With DFT-HSE06, we obtain for Ga substituting for Si in ZrSiO4 (I41/amd) (1 in 6) a theoretical widest gap near the Fermi level of 5.970 eV, a theoretical gap between filled and empty levels of 0.000 eV, a net spin moment of the cell of 1 μB and a largest spin moment on one atom of 0.124 μB. In the lab, undoped ZrSiO4 (I41/amd) shows a band gap of 7.1 eV (estimate from synchrotron-excited luminescence spectra).